Simulation summary

formula & space group & method & volume [Å³/atom] & measured \\
\hline
wurtzite LiBr & - & optB88-vdW & 25.8 & LiBr (Fm-3m): volume 20.81 Å³/atom (diffraction) \\
ZnPb$_{4}$S$_{4}$Se & R3m, No. 160 & PET-OMAD-S (machine-learned potential) & 24.0 & - \\